* NiCl2 (P-3m1): rev-vdW-DF2 average volume per atom 19.4 A^3/atom; vs lab value: NiCl2 (R-3m): volume 20.31 Å³/atom (diffraction)
* H12CrAs4Cl2I (C2/m): DFT-LDA maximum atom-resolved spin moment 3.075 Bohr magnetons
* Hf2TiS6 (hafnium titanium sulfide) (#12), under biaxial strain of +2% in the (001) plane, other dimensions fixed: DFT-LDA E_strain 9.008 meV/atom, average in-plane stress (σ_xx + σ_yy)/2 (tensile > 0) 3.545 GPa
* NiAs-type PtSn, uniaxial strain ∥ [11-20]: -3%, transverse dimensions constant: optB88-vdW (remark: without LO-TO splitting) highest Γ-point phonon frequency 176 cm^-1
* B2 ScAg (#221): MACE-MPA-0 (machine-learned potential) VRH shear modulus G 33.80 GPa, Young's modulus (Voigt–Reuss–Hill average) 87.63 GPa, stiffness matrix element C11 100.1 GPa, stiffness matrix element C12 57.46 GPa, stiffness matrix element C44 46.05 GPa, Poisson's ratio (Hill) 0.296
* double perovskite Ba2CaWO6 (#225), (001)-plane biaxial strain: -1.6%: DFT (PBEsol) electron band mass 0.79 m_e
* Ga2In2AsSb3 (#6): r2SCAN+rVV10 calculated VBM–CBM gap 0.00 eV
* MoCo2 (Fd-3m): rev-vdW-DF2 calculated VBM–CBM gap 0.00 eV
* KAu2BN2 (#139): r2SCAN meta-GGA formation energy per atom 0.32 eV atom⁻¹
* rock salt SnSe: rVV10 average volume per atom 28.5 A^3/atom; vs lab value: volume 27.27 Å³/atom (diffraction)
* In5P2As3 (#44), (010)-plane biaxial strain: +0.75%: DFT-LDA average volume per atom 26.8 A^3/atom
* GaAlN2 (gallium aluminum nitride) (#156), under biaxial strain of +1.5% in the (11-20) plane, other dimensions fixed: DFT-LDA electron band mass 0.24 m_e
* Ni2ZrTiO6 (R3): DFT-LDA electron band mass 2.48 m_e
* Ba2ZrSi2O8 (#100), (001)-plane biaxial strain: +1.5%: DFT (PBE) strain perpendicular to the (001) plane -1.660 %
* BaSrTi2O6 (barium strontium titanium oxide) (#225), (001)-plane biaxial strain: -3%: DFT (PBE) ρ_calc 5.681 g/cm^3, mean distance to the closest neighbouring atom 2.114 angstrom, d_min(Sr–first shell) 2.733 angstrom, longest Sr–X distance (X = first-shell neighbor) 2.809 angstrom, strain perpendicular to the (001) plane 2.289 %
* rock-salt AgCl (Fm-3m), -1.6% uniaxial strain along [001]: DFT (PBE) average volume per atom 22.0 A^3/atom; vs lab value: unstrained AgCl (Fm-3m): volume 21.33 Å³/atom (diffraction)
* ScAlO3 (C2/c): DFT (PBEsol) electron band mass 2.64 m_e
* Cd3BeS3Se (R3m), +1.5% shear strain between [1-100] and [11-20]: r2SCAN meta-GGA E_strain 0.430 meV/atom, shear stress component 0.393 GPa
* Mn3Fe5 intermetallic (#229): DFT (PBEsol) average volume per atom 10.7 A^3/atom
* cubic PbZrO3: RPBE (remark: doubtful: it includes the strain energy of another functional's geometry) formation energy per atom -2.29 eV atom⁻¹
* GdRu3Pt3As4 (P-6m2): PBE+U a-axis lattice constant 7.292 angstrom, unit cell dimension c 3.954 angstrom
* Zn2Sc3AlO8 (zinc scandium aluminum oxide) (#166): DFT (PBE) electron band mass 0.39 m_e
* MoP (molybdenum phosphide) (#62): DFT (PBE) formation energy per atom -0.59 eV atom⁻¹
* Rb2TaCl6 (rubidium tantalum chloride) (#225): DFT (PBE) bulk modulus B 10 GPa